Simulation summary

crystal	symmetry	system	theory	calculated smallest direct gap [eV]	observed
monoclinic Cu2GeS3	-	-	M06-2X	4.205	band gap = 1.59 eV (exciton photoluminescence)
NiSiS3	C2/m	on the lattice of PdSiS3	HSE06 hybrid DFT	2.979	-
Cs6B2AsP3	P1	-	HSE06 hybrid DFT	2.463	-
Hf2GeS4Se2	Cm	uniaxial ε_[010] = -1.5%, ε_⊥ = 0	B3LYP	1.598	-